Q: What does r2SCAN meta-GGA give for HfO2 in C2/m (remark: without LO-TO splitting)?
A: The highest zone-center phonon is 794 cm-1.
Experimentally, HfO2 (P21/c) has a highest zone-centre phonon of 773 cm⁻¹ (Raman scattering).

Q: What does phonons at Γ and the response to a field (r²SCAN+rVV10) give for CuSbTeSe in Pnma (temperature: 600, bands: hse06, carriers: electrons, doping: 19)?
A: The static permittivity, as AMSET was given it is 85.0 and the polar phonon's effective energy is 15 meV.

Task: estimate the HSE06 hybrid DFT result for SnAs in R-3m, #166.
Answer: volume 30.4 Å³/atom

Task: estimate the r2SCAN meta-GGA result for LiPd$_{2}$Ga(213) surface in I4/mmm, #139.
Answer: work function 3.91 eV